First-principles data

Task: estimate the GW (G₀W₀@r2SCAN) result for Cd2HgZn2Te5 [I-4m2].
Answer: computed band gap E<sub>g</sub> 1.56 eV

Task: estimate the HSE12 result for Li<sub>5</sub>MnPt<sub>6</sub> [Immm, no. 71] (in the Mg<sub>5</sub>MnPt<sub>6</sub> lattice).
Answer: computed band gap E<sub>g</sub> 0.00 eV

Q: What does DD-PBE0 give for NaAg<sub>2</sub>YCl<sub>6</sub> [R3, no. 146]?
A: The computed band gap E<sub>g</sub> is 5.23 eV.

Task: estimate the hybrid DFT (HSE06) result for HfWV<sub>2</sub>C<sub>4</sub> [C2/m, no. 12].
Answer: computed band gap E<sub>g</sub> 0.00 eV

Q: What does hybrid DFT (HSE06) give for SrPbIn2Al2Te8 [P422]?
A: The computed band gap E<sub>g</sub> is 1.45 eV.

Q: What does r2SCAN+D3(BJ)-ATM give for Sc<sub>6</sub>P<sub>2</sub>SbAs<sub>3</sub> [Cm, no. 8]?
A: The computed band gap E<sub>g</sub> is 0.00 eV.

Q: What does GW (G₀W₀@r2SCAN) give for RbAgF<sub>6</sub> [R-3, no. 148]?
A: The computed band gap E<sub>g</sub> is 5.41 eV.

Task: estimate the DFT-LDA result for PbSnO<sub>3</sub> [R-3, no. 148].
Answer: computed band gap E<sub>g</sub> 2.83 eV
In experiments on PbSnO3 (Fd-3m), the band gap is 2.8 eV (powder, UV-vis diffuse reflectance).

Q: What does hybrid DFT (HSE06) give for W<sub>3</sub>CrO<sub>12</sub> [Cm, no. 8] ((001) in-plane biaxial strain of +3%)?
A: The computed band gap E<sub>g</sub> is 2.64 eV.

Q: What does DFT-LDA give for Hf<sub>7</sub>In [Cmmm, no. 65] (under 3 GPa)?
A: The computed band gap E<sub>g</sub> is 0.00 eV.

Q: What does DFT (r2SCAN) give for Ga<sub>7</sub>N<sub>3</sub>As<sub>4</sub> [R3m, no. 160]?
A: The computed band gap E<sub>g</sub> is 0.00 eV.

Q: What does r2SCAN+D3(BJ) give for C<sub>6</sub>Br<sub>6</sub> [P2<sub>1</sub>/c, no. 14] (in the C<sub>6</sub>Cl<sub>6</sub> lattice)?
A: The computed band gap E<sub>g</sub> is 2.66 eV.

Task: estimate the r2SCAN+rVV10 result for GaGeTe<sub>3</sub> [P-31m, no. 162].
Answer: computed band gap E<sub>g</sub> 0.26 eV

Q: What does hybrid DFT (HSE06) give for BaMoAsO<sub>6</sub> [P-31c, no. 163]?
A: The computed band gap E<sub>g</sub> is 1.67 eV.

Q: What does hybrid DFT (HSE06) give for Ti<sub>2</sub>Ir<sub>3</sub>Ru<sub>3</sub> [P-3m1, no. 164]?
A: The computed band gap E<sub>g</sub> is 0.00 eV.

Q: What does DFT (r2SCAN) give for BaSrCrNbO<sub>6</sub> [F-43m, no. 216] (without spin polarization)?
A: The computed band gap E<sub>g</sub> is 0.00 eV.

Q: What does MGGAC give for CS<sub>2</sub> [P4<sub>2</sub>/mnm, no. 136] (under 1 GPa)?
A: The computed band gap E<sub>g</sub> is 3.07 eV.

Q: What does DFT (PBEsol) give for CoPt<sub>7</sub>Ge<sub>4</sub> [Pm, no. 6] ((001) in-plane biaxial strain of +3%)?
A: The computed band gap E<sub>g</sub> is 0.00 eV.

Q: What does HSE03 give for YPd5Al4 [P4/mmm]?
A: The computed band gap E<sub>g</sub> is 0.00 eV.

Q: What does LDA+U give for calcite-type NiCO<sub>3</sub> (under uniaxial strain of +2% in the [1-100] direction) (remark: not the ground state)?
A: The computed band gap E<sub>g</sub> is 2.74 eV.

Q: What does HSE06+D3(BJ) give for SbCl<sub>5</sub> [P2<sub>1</sub>/c, no. 14] (under 2 GPa)?
A: The computed band gap E<sub>g</sub> is 2.95 eV.

Task: estimate the r2SCAN+rVV10 result for HfNi<sub>5</sub> [Cmmm, no. 65].
Answer: computed band gap E<sub>g</sub> 0.00 eV

Task: estimate the evGW@r2SCAN result for LaAgSeSO8 [P3m1].
Answer: computed band gap E<sub>g</sub> 7.07 eV

Q: What does DFT (PBEsol) give for BaCa<sub>3</sub>Mg<sub>4</sub>Bi<sub>4</sub>H<sub>4</sub> [I4mm, no. 107]?
A: The computed band gap E<sub>g</sub> is 0.00 eV.